With PET-OMAD-S+D3(BJ) (machine-learned potential), we obtain for RbZnSbCl6 (P312) a mean atomic volume of 28.8 Å3/atom.

Calculations on ScInS2 (R-3m) with GGA-PBEsol yield a mean atomic volume of 21.6 Å3/atom.

Calculations on Pb4CdHgS4Se2 (P1) with r²SCAN yield a largest normal-mode wavenumber at the simulation cell's Brillouin-zone center of 263.0 cm⁻¹ and a ΔE_mix vs. Cm Pb2CdS2Se and Cm Pb2HgS2Se of 0.202 meV per atom.

Calculations on Hf2ZrAg (P4/mmm) with GGA-PBEsol yield a mean atomic volume of 20.4 Å3/atom.

Calculations on AlGa3O4 (P1) with GGA-PBEsol yield a G_H of 40.10 GPa, a VRH Young's modulus of 103.2 GPa, a largest normal-mode wavenumber at the simulation cell's Brillouin-zone center of 704.5 cm⁻¹, a ΔE_mix vs. Imm2 GaO and Imm2 AlO of -23.19 meV per atom, a Poisson's ratio ν_H in the Hill approximation of 0.286 and a polycrystalline P-wave velocity of 5.721 km s⁻¹.

With MS-B86bl, we obtain for TiMnTe4 (P-3m1) (at 1.5 GPa) a net magnetic moment μ of 0.50 μ_B/atom.

With r²SCAN, we obtain for InTaO4 (Cmmm) (+1% uniaxial strain along [100]) a total energy per atom referenced to zero strain of 1.532 meV per atom and a tension-positive uniaxial stress of 4.306 GPa.

Calculations on AgAl2AsSe2 (I-4m2) with DFT-LDA (remark: doubtful: it includes the strain energy of another functional's geometry) yield a formation energy of -0.50 eV/atom.

Calculations on MgHg6Se5Te2 (R3m) with MACE-MPA-0 (machine-learned potential) yield a formation energy of -0.31 eV/atom.

With N12, we obtain for Ti3Ru2Ir (P4/mmm) a density of states within about 0.2 eV of the Fermi energy of 0.711 states/eV per atom.

Calculations on Sr2PdH4 (I4/mmm) with MACE-MPA-0 (machine-learned potential) yield a formation energy of -0.61 eV/atom.

In the lab, Ba2BiSbO6 (R-3) shows a volume of 15.66 Å³/atom (diffraction). Calculations on Ba2BiSbO6 (R-3) with GAM yield a mean atomic volume of 16.3 Å3/atom.